First-principles data

Calculations on N6Si2Ti3 in R-3m with DFT-r2SCAN yield a V/N of 10.1 Å^3/atom.

With r2SCAN+U, we obtain for Au6Co5CuO12 in P-31m a V/N of 11.1 Å^3/atom.

Measurements on CdHO3P (R-3) find a volume of 12.26 Å³/atom (293 K, diffraction). With DFT-r2SCAN, we obtain for CdHO3P in R-3 a V/N of 12.4 Å^3/atom.

Calculations on Be2CN4Si in I-4 with DFT-HSE06 yield a V/N of 7.2 Å^3/atom.